DFT results

Within PET-OMat-S (machine-learned potential), ordered SrS0.25Se0.75 (R-3m) (under uniaxial strain of +1% in the [11-20] direction) is found to have a mean atomic volume of 30.6 Å³/atom.

Within PET-OMat-S (machine-learned potential), Na4VO4 (I-4) is found to have a mean atomic volume of 18.0 Å³/atom.

Within r2SCAN+D4, indium nitride (InN) (F-43m) is found to have a mean atomic volume of 15.5 Å³/atom. Measurements on InN (P63mc) find a volume of 15.39 Å³/atom (diffraction).

Within PBEsol+D3, ordered AgBr0.75Cl0.25 (Pm-3m) is found to have a mean atomic volume of 21.5 Å³/atom.

Fe6Ga6Hf (Immm) was studied in PET-OMat-S (machine-learned potential), where its mean atomic volume equals 13.8 Å³/atom.

Al2O6SrTi (R32) was studied in PBEsol, where its mean atomic volume equals 10.0 Å³/atom.

cubic lead zirconate (Pm-3m) was studied in optB88-vdW, where its mean atomic volume equals 14.7 Å³/atom. As measured, PbZrO3 (Pbam) has a volume of 14.25 Å³/atom (300 K, diffraction).

MgCdSSe (Pmm2) (-1% uniaxial strain along [010]) was studied in CHGNet 0.3.0 (machine-learned potential), where its mean atomic volume equals 26.6 Å³/atom.

Within PBEsol, perovskite TiFeO3 (Pnma) (-1% biaxial strain in the (100) plane) (remark: not the ground state) is found to have a mean atomic volume of 9.7 Å³/atom. In the lab, unstrained TiFeO3 (R-3) shows a volume of 10.53 Å³/atom (diffraction).

Co7Fe (Pmm2) was studied in MACE-MPA-0 (machine-learned potential), where its mean atomic volume equals 11.0 Å³/atom.

B3Ni4 (C2/c) (under biaxial strain of +2% in the (100) plane) was studied in vdW-DF-C09, where its mean atomic volume equals 8.6 Å³/atom. Experiment gives unstrained B3Ni4 (C2/c) a volume of 8.52 Å³/atom (diffraction).

Within r2SCAN, ordered Hf0.5Zr0.5N (P3m1) is found to have a mean atomic volume of 11.8 Å³/atom.